Computed values

According to MACE-MPA-0 (machine-learned potential), ZB gallium arsenide has a volume of 23.6 Å³/atom. When it is measured, the volume is 22.59 Å³/atom (diffraction).
At the optB88-vdW level, 1T-TaSe2 (P-3m1) shows a volume of 22.5 Å³/atom. As measured, TaSe2 (P63/mmc) has a volume of 21.75 Å³/atom (diffraction).
At the PBE+D3(BJ) level, NbWMo2Se8 (P3m1) (-2% biaxial strain in the (0001) plane) shows a volume of 19.5 Å³/atom.
At the PBE+U level, Fe2Co3O5 (C2/m) shows a volume of 10.2 Å³/atom.